Computed values

At the r²SCAN level, copper substituting for magnesium in chalcopyrite MgSiAs2 (I-42d, tetragonal) (on 1 of 16 sublattice sites) shows a calculated widest gap near the Fermi level of 1.177 eV and a calculated gap between filled and empty levels of 0.032 eV. In the lab, undoped MgSiAs2 (I-42d) shows an optical gap of 1.83 eV (at an unstated temperature).
At the MACE-MPA-0 (machine-learned potential) level, mercury substituting for aluminum in CoAgAl2 (P-3m1, trigonal) (on 1 of 18 sublattice sites) shows a substitution energy of 1.31 eV.
According to HSE, a (10-10) thin film of Nb2CoAl3 (approximately 13 Å thick, indexed in the ordered unit cell, with Si on the outermost Al sites) has a density of states within about 0.2 eV of the Fermi level of 0.436 states/eV per atom.
According to HSEsol, a sheet of P2WO8 (P-3m1) (1 layer) has an ionization energy of 10.99 eV.
At the HSE level, Al substituting for B in BaAg2BSe4 (I-42m) (1 in 4) shows a substitution energy of -1.97 eV.
According to GGA-PBEsol, the (11-20) surface of GaAl2N2P (P3m1) (6.7 Å film) has a surface energy of 0.86 J/m2.
At the SOGGA level, a neutral vacancy on the barium sublattice in Ba2YbTaO6 (I4/mmm, tetragonal) (30-site supercell) (remark: 4f levels left out; 4f moments left out) shows a net spin moment of the cell of 1.99 μB and a largest spin moment on one atom of 0.138 μB.
At the GGA-PBEsol level, a TaMnRuGa(110) slab (F-43m, cubic) (8.5 Å thick) shows a work function of 4.70 eV.
According to HSE, zirconium substituting for lithium in rhombohedral LiNbO3 (R3c, rhombohedral) (on 1 of 8 sublattice sites) has a calculated gap between filled and empty levels of 0.000 eV.
According to LDA, Sr5N2S2 (C2/m) has a hole mass (harmonic mean over directions) of 1.729 m_e.
At the PET-OMat-S (machine-learned potential) level, Rb2MgZn2Se4 (C2/m) shows a formation energy of -1.01 eV/atom.
At the GGA-PBEsol level, Y2LuScO6 (P21/c, monoclinic) (remark: doubtful) shows a mean electron effective mass of 2.53 m_e.
According to HSE, La2Zr2O7 pyrochlore has a calculated widest gap near the Fermi level of 5.662 eV and a calculated gap between filled and empty levels of 5.662 eV.
According to HSE, Sc4RhInGa2 (R-3m) (remark: doubtful: it includes the strain energy of another functional's geometry) has a formation energy of -0.72 eV/atom.
According to r²SCAN, Ni15Sn4Sb (P4/mmm, tetragonal) (remark: doubtful: the average over energy may be far from the value at the Fermi level itself, and can even change the other way) has a density of states within about 0.4 eV of the Fermi level of 0.636 states/eV per atom.
According to r²SCAN, Ba2Ni2Si3Ge (Pm, monoclinic) (remark: doubtful: the reference from which the result counts may be unsound) has an energy of mixing from BaNiGe2 and BaNiSi2 in the Cmcm structure of -10.95 meV/atom.